## rhombohedral KSbN2O8 (R-3, no. 148)
WC results
calculated band gap: 2.10 eV

## BaCaTi2O6 (P4/mmm), at 3 GPa
PBE results
volume: 12.2 Å³ per atom

## half-Heusler PtHfGe (F-43m, no. 216)
PBE results
remark: doubtful
electron effective mass: 0.29 electron masses

## VCrSi2 (P21)
RPBE results
calculated band gap: 0.00 eV

## Mg3Ti2O7 (Cmc21), +1.2% biaxial strain in the (001) plane
PBEsol results
lattice constant a: 17.94 Å
lattice constant b: 5.185 Å
lattice constant c: 5.264 Å
density: 3.807 g/cm³
mean distance to the nearest neighbour: 1.941 Å
shortest distance from Ti to its first shell of neighbours: 1.895 Å

## monoclinic PtWSe4 (P2/m, no. 10)
PBEsol results
density of states within about 0.2 eV of the Fermi level: 0.553 states/eV per atom

## InGaN2 (P3m1)
LDA results
formation energy: -0.39 eV per atom

## tetragonal CrN (I4/mmm, no. 139), biaxial ε_∥ = +1%, (001) plane
LDA results
magnetic moment: 0.00 μB per atom

## tetragonal Ta2SrLi2O7 (I4/mmm, no. 139)
GW (G0W0@PBE) results
calculated band gap: 3.65 eV
measured: band gap = 3.9 eV (powder, diffuse reflectance)

## orthorhombic PbHfSrBaO6 (Pmm2, no. 25)
HSE06 results
calculated band gap: 2.79 eV

## rhombohedral Nb3Ta2N5 (R-3m, no. 166)
MS2 results
volume: 10.6 Å³ per atom

## monoclinic Cd4S2SeTe (Pm, no. 6), at a pressure of 1 GPa
Stillinger-Weber (force field) results
volume: 27.2 Å³ per atom

## GaAl2AsSb2 (P3m1)
r2SCAN results
hole mass (harmonic mean over directions): 0.162 m_e

## Ga5AlPAs5 (P3m1), +0.5% uniaxial strain along [1-100]
HSE06@PBE results
calculated band gap: 1.17 eV

## hexagonal La2O3, biaxial ε_∥ = +0.75%, (10-10) plane
HSE06@PBE results
calculated smallest direct gap: 5.835 eV
measured: La2O3 (C-form, Ia-3): optical gap = 5.6 eV (film, onset of strong absorption, UV absorption edge)

## LaCo3B4O12 (R32), +1% biaxial strain in the (0001) plane
SevenNet-l3i5 (machine-learned potential) results
energy relative to the unstrained cell: 1.575 meV/atom
mean in-plane stress, positive in tension: 2.429 GPa

## orthorhombic Mo2S3Te (Imm2, no. 44), biaxial ε_∥ = +2.25%, (010) plane
PBE+D3(BJ) results
longest distance from Te to its first shell of neighbours: 2.708 Å
strain normal to the (010) plane: -0.968 %

## trigonal SnHfS4 (P3m1, no. 156), shear strain of +0.75% between the [1-100] and [11-20] directions
rev-vdW-DF2 results
energy relative to the unstrained cell: 0.198 meV/atom
shear stress: 0.387 GPa

## tetragonal CaMnAsBi (I4/mmm, no. 139), biaxial ε_∥ = +4.5%, (001) plane
PBE results
volume: 25.9 Å³ per atom

## Zr4O7Se (Pmm2)
PBEsol results
hole mass (harmonic mean over directions): 0.872 m_e

## A15 Cr3Si
PBE results
formation energy: -0.34 eV per atom
measured: formation enthalpy = -30 kcal/mol (298 K)

## Cs2NaInCl6 (Fm-3m)
PET-OMat-S (machine-learned potential) results
volume: 31.1 Å³ per atom

## ScHfRu2 (P4/mmm)
PET-MAD-S 1.6 (machine-learned potential) results
formation energy: -0.78 eV per atom

## tetragonal ZnPbO2 (P4mm, no. 99)
HSE06@PBE results
calculated band gap: 2.85 eV

## orthorhombic NiCo2Fe3 (Cmmm, no. 65), uniaxial ε_[010] = -1.5%, ε_⊥ = 0
MACE-MPA-0 (machine-learned potential) results
remark: doubtful: it relaxed to a cell whose proportions differ from the given one's by over 8%
energy relative to the unstrained cell: 2.825 meV/atom
uniaxial stress, positive in tension: -5.237 GPa

## PbSi9 (C2)
PBEsol results
calculated band gap: 0.00 eV

## tetragonal Sc2CH2 (I-4m2, no. 119)
PBEsol results
formation energy: -0.24 eV per atom

## tetragonal VGdO4 (I41/amd, no. 141), biaxial ε_∥ = +2%, (001) plane
SevenNet-0 (machine-learned potential) results
volume: 14.6 Å³ per atom
measured: unstrained VGdO4 (I41/amd): volume = 13.63 Å³/atom (diffraction)

## wurtzite BP
MACE-MPA-0+D3(BJ) (machine-learned potential) results
shear modulus (Hill average): 103.9 GPa
Young's modulus (Hill average): 253.0 GPa
elastic constant C11: 306.9 GPa
elastic constant C12: 96.61 GPa
elastic constant C13: 42.30 GPa
elastic constant C33: 368.6 GPa
measured: BP (F-43m): shear modulus = 136 GPa, Young's modulus = 324 GPa

## CdSn5S6 (Cmm2)
LDA results
formation energy: -0.35 eV per atom

## alpha-Ga2O3 (R-3c, no. 167), biaxial ε_∥ = +2%, (0001) plane
HSE06@PBE results
calculated smallest direct gap: 4.070 eV
measured: unstrained Ga2O3 (corundum, R-3c): smallest direct gap = 5.32 eV

## rhombohedral AlAuNCl (R3m, no. 160), in the AgAlNCl lattice
PBE+D3(BJ) results
density of states within about 0.2 eV of the Fermi level: 0.521 states/eV per atom